Compound; Symmetry; System; experiment; Theory; Result
cubic LiRh2Mg; Fm-3m; -; -; GAM; formation energy -0.1 eV per atom
rhombohedral ZnSe; R3m; -; ZnSe (F-43m): volume = 22.76 Å³/atom (diffraction); PET-OMat-S+D3(BJ) (machine-learned potential); volume 23 Å³ per atom
1T-VTe2; -; -4.5% (0001) biaxial strain; -; PBEsol+DMFT; "largest lasting moment of a d shell in the paramagnet 0.905 μB; largest instantaneous moment of a d shell 2.111 μB; mass enhancement of the quasiparticles 1.882"
trigonal Ga3AlN2As2; P3m1; -; -; RPA@r2SCAN; formation energy -0.3 eV per atom